DFT results

CdI2-type cobaltous iodide was studied in r²SCAN+rVV10, where its largest local moment equals 2.51 μ_B, its magnetization equals 0.00 T and its energy by which FM order is favored over the best competing order equals -9 meV per magnetic atom.

Within r2SCAN, tetragonal MnCo2H3 in #141 is found to have a ΔEf of -0.01 eV per atom.

orthorhombic LiV2F7 in #20 was studied in r²SCAN+rVV10, where its density equals 3.67 g/cc, its energy above the convex hull of competing phases equals 13 meV/atom and its cohesion energy equals 5.05 eV per atom.

tetragonal Mg4Ni3O8 in #139 was studied in r²SCAN+U, where its mean atomic volume equals 9.6 Å³ per atom.

Within r2SCAN, LaSmSb in I4/mmm is found to have a ΔEf of -1.05 eV per atom.

monoclinic Ga(BH4)Cl2 in #11 was studied in r²SCAN+D4, where its crystal lattice energy equals 53.8 kJ mol⁻¹.

Within r2SCAN, cubic NaTl3 in #225 is found to have a mean atomic volume of 28.3 Å³ per atom.

Within PBE, BiOF in I4mm is found to have a mean atomic volume of 16.4 Å³ per atom. Experiment gives BiOF (P4/nmm) a volume of 14.66 Å³/atom (diffraction).

Within r²SCAN+U, tetragonal Sr2Fe3O4Cl2 in #139 is found to have a largest local moment of 3.42 μ_B.

Within HSE06, orthorhombic CsTe in #71 is found to have a theoretical minimum vertical gap between the valence and conduction bands of 2.04 eV.

tetragonal LaNi2Si5 in #99 was studied in r2SCAN, where its net spin moment equals 0.00 Bohr magnetons per atom.

monoclinic AlSI in #13 was studied in r2SCAN, where its mean atomic volume equals 35.9 Å³ per atom.

Nb2CuGa3 in P63/mmc was studied in r2SCAN, where its density equals 8.57 g/cc, its energy above the convex hull of competing phases equals -38 meV/atom, its cohesion energy equals 4.60 eV per atom and its density of states at the Fermi level equals 0.21 per eV per atom.

Within r2SCAN, rhombohedral LaPaO4 in #166 is found to have a density of 8.48 g/cc and a cohesion energy of 7.60 eV per atom.

monoclinic CrRuF7 in #11 was studied in r²SCAN+U, where its theoretical minimum vertical gap between the valence and conduction bands equals 0.99 eV.

L21 Ir2MnGa was studied in r2SCAN, where its largest local moment equals 3.78 μ_B, its magnetization equals 0.00 T, its Fermi-level spin polarization magnitude equals 0.0 % and its energy by which FM order is favored over the best competing order equals -19 meV per magnetic atom.